First-principles data

When CrSiTeO7 (P1) is calculated with r²SCAN+rVV10, the formation energy per atom is -1.96 eV per atom.
We ran r2SCAN on Zr2TaFe6 (P-3m1) and found that its formation energy per atom is -0.14 eV per atom.
When FeAsO4 (I41md) is calculated with r²SCAN+U, the formation energy per atom is -1.48 eV per atom. As measured, FeAsO4 (P21/c) has a formation enthalpy of -899 kJ/mol, or -1.553 eV/atom (298.15 K, calorimetry).
We ran r2SCAN on Fe2Co2B (Cmcm) and found that its formation energy per atom is -0.12 eV per atom.